Simulation summary

Formula  Symmetry  experiment  Functional  Volume [Å³/atom]
tetragonal Sm₂MoSiO₈  No. 82  -  r²SCAN  12.2
rhombohedral Rb₃Au₃P₂  No. 166  -  r2SCAN+rVV10  28.3
cubic Li₆CaBr₈  No. 225  -  r²SCAN  23.1
trigonal CsNa₂TaO₄  No. 152  -  r²SCAN  18.4
monoclinic Cs₂SnSbAs  No. 12  -  r²SCAN  44.1
hexagonal Sr₃TiBi₅  No. 193  -  r2SCAN+rVV10  31.0
ScFeIr6  P4/mmm  -  r²SCAN  14.4
cubic Y₃Al  No. 221  -  r²SCAN  27.6
cubic NaBaScH₆  No. 216  -  r²SCAN  15.2
monoclinic SeSBr₂  No. 9  -  r2SCAN+rVV10  29.3
monoclinic ZnWO₄  -  volume = 11.07 Å³/atom (293 K, diffraction)  r²SCAN  11.0
orthorhombic LaB₃C₃  No. 51  -  r²SCAN  11.8